DFT results

Within PBE+D4, Te_Se^× in ordered Cd0.5Zn0.5Se0.5Te0.5 (R3m, rhombohedral) (28-site supercell, all Δμ = 0 relative to the elemental phases) (remark: doubtful: it includes the strain energy of another functional's geometry) is found to have a formation energy of 0.23 eV. The (010) surface of LiInSe2 (Pna21) (4.2 Å film) was studied in DFT (r2SCAN), where its nearest-neighbor distance averaged over all atoms equals 2.484 Å, its film thickness t from the outermost nuclear positions equals 2.684 Å and its min. internuclear distance equals 2.448 Å. Within r²SCAN+SOC, Au substituting for Ir (site 2 of 2) in VIr3 (I4/mmm) (1 in 24) (remark: doubtful: it includes the strain energy of another functional's geometry) is found to have a ΔE_sub of 1.14 eV. Measurements on bulk LiInO2 (tetragonal, I41/amd) find a band gap of 4.0 eV (powder, UV-vis diffuse reflectance). A (0 0 1)-oriented surface of lithium indium oxide (I41/amd, tetragonal) (4.6 Å thick) was studied in HSE06@PBE, where its calculated E_gap equals 1.96 eV. A sheet of Si4H (with F for the outermost H) was studied in DFT (PBE), where its electron affinity (EA) equals 5.81 eV. Si_B in BAl3P2As2 (P3m1, trigonal) (on 1 of 4 sublattice sites) was studied in DFT (PBEsol), where its calculated maximum gap around the Fermi energy equals 0.244 eV and its calculated electronic gap between occupied and empty levels equals 0.000 eV. A neutral Te vacancy (site 4 of 4) in Bi3Te2Se (P3m1) (36-atom cell) was studied in PBE+D3(BJ), where its avg. 1NN radial relaxation around the defect (+ outward, − inward) equals -0.168 Å and its maximum host-atom displacement Δr_max equals 0.320 Å. Within DFT (PBE), ordered Ga0.25Al0.75As0.25Sb0.75 (R3m, rhombohedral) is found to have a calculated electronic gap between occupied and empty levels of 0.095 eV. The (0001) surface of WPb2 (P6222) (10.2 Å film) was studied in DFT (LDA), where its electronic DOS in a window of about ±0.2 eV centered on the Fermi energy equals 0.894 states/eV per atom. A 2D sheet of FePTe3 was studied in DFT (PBE), where its a-axis length equals 6.680 Å, its nearest-neighbor distance averaged over all atoms equals 2.489 Å, its vertical height h between the lowest and highest atoms equals 3.006 Å and its avg. distance from Fe to its 6 NNs equals 2.568 Å. A neutral Se vacancy in a sheet of WSSe (36-atom cell, from the pure elements) was studied in DFT (r2SCAN), where its formation energy equals 2.61 eV. The (110) surface of Co2FeAl (Fm-3m) (8.0 Å film) was studied in DFT (PBEsol), where its surface formation energy equals 2.60 J m⁻². The (010) surface of SnSi3 (Fmm2) (4.8 Å film, hydrogen-capped) was studied in DFT (r2SCAN), where its surface energy referenced to the bulk and molecular H2 equals 0.319 J m⁻². A 2D sheet of TlAuI4 (P21/c, monoclinic) (1L) was studied in DFT (PBE), where its ionization energy equals 5.95 eV. Within optB88-vdW, a (0001)-oriented surface of lutetium trifluoride (P-3c1, trigonal) (6.8 Å thick) is found to have an ionization energy of 9.19 eV. The (110) surface of zinc-blende SiGe (F-43m) (9.8 Å film, hydrogen-capped) was studied in DFT (PBE) (remark: doubtful: it includes the strain energy of another functional's geometry), where its surface energy referenced to the bulk and molecular H2 equals 0.219 J m⁻². Br_S (site 2 of 2) in Pt3S2Se4 (P3m1, trigonal) (on 1 of 8 sublattice sites) was studied in PBE+D3(BJ), where its electronic DOS in a window of about ±0.4 eV centered on the Fermi energy equals 0.267 states/eV per atom. A (1 0 0)-oriented surface of ZnSrNF (P4/nmm, tetragonal) (3.7 Å thick) was studied in AM05, where its electron affinity (EA) equals 1.82 eV. Within DFT (LDA), a sheet of Bi5SbTe3Se6 (remark: doubtful) is found to have an electron affinity (EA) of 5.01 eV. A (0 1 0)-oriented surface of ordered Sn0.8Ge0.2S0.6Te0.4 (R3m, rhombohedral) (6.2 Å thick) was studied in DFT (PBEsol), where its ionization energy equals 4.60 eV. Within DFT (PBE), V_Zn^× in ordered Mg0.5Zn0.5O (P3m1, trigonal) (36-atom supercell at +2% equibiaxial strain parallel to (0001), pure elements as reservoirs) (remark: doubtful: it includes the strain energy of another functional's geometry) is found to have a formation energy of 5.94 eV. O_N in ordered Hf0.5Zr0.5N (P-6m2, hexagonal) (12.5% O-doped, under -1.2% (0001) epitaxial strain) was studied in DFT (PBEsol), where its a-axis length equals 3.104 Å, its c equals 5.464 Å, its average bond length at the dopant site (6 nearest neighbors) equals 2.286 Å and its volumetric strain based on volume per atom equals 0.326 %. As measured, BN (hexagonal (layered), P63/mmc) has a smallest direct gap of 6.42 eV (film, 300 K, photocurrent excitation spectroscopy). Within HSE06@PBE, a 2D sheet of boron nitride (Fmm2, orthorhombic) (5-layer) is found to have a calculated smallest direct gap of 5.808 eV. Within DFT (PBEsol), Al_Ga in A15 GaNb3 (25% Al substitution) is found to have an electronic DOS in a window of about ±0.4 eV centered on the Fermi energy of 1.269 states/eV per atom. Within PET-OMat-S (machine-learned potential), TiSnP2N6 (Imm2) is found to have a bulk modulus B0 of 165 GPa. Measurements on bulk La2O3 (P-3m1) find a band gap of 5.5 eV. Within HSE06@PBE, a (0001)-oriented surface of A-lanthanum(III) oxide (6.0 Å thick) is found to have a calculated E_gap of 5.41 eV. Within MACE-MPA-0 (machine-learned potential), Pt2Pd3Sr (Cmmm, orthorhombic) is found to have an aggregate shear-wave velocity VS of 2.077 km s⁻¹ and a Debye temperature from elastic wave velocities of 258.6 K. V_Zr^× in zirconium diphosphide (Pnma, orthorhombic) (24-site supercell, μ_P at the P-rich limit) was studied in MACE-MPA-0 (machine-learned potential), where its formation energy equals 1.75 eV. A (0 1 0)-oriented surface of Zn2CdO3 (Imm2, orthorhombic) (15.3 Å thick) was studied in SevenNet-0 (machine-learned potential), where its surface formation energy equals 0.81 J m⁻². V_Na^× (4-fold site) in anhydrous sodium sulfate (Cmcm, orthorhombic) (cell size N_atoms = 28) was studied in DFT (PBEsol), where its avg. 1NN radial relaxation around the defect (+ outward, − inward) equals 0.055 Å and its maximum host-atom displacement Δr_max equals 0.123 Å. Ta4C3P (Pm-3m, cubic) was studied in PBE+rVV10L, where its calculated E_gap equals 0.00 eV. In experiments on FeBr2 (P-3m1), the formation enthalpy is -249.8 kJ/mol (298 K). CdI2-type ferrous bromide was studied in PET-OMat-S (machine-learned potential) (remark: doubtful: it includes the strain energy of another functional's geometry), where its formation energy per atom equals -0.55 eV/atom.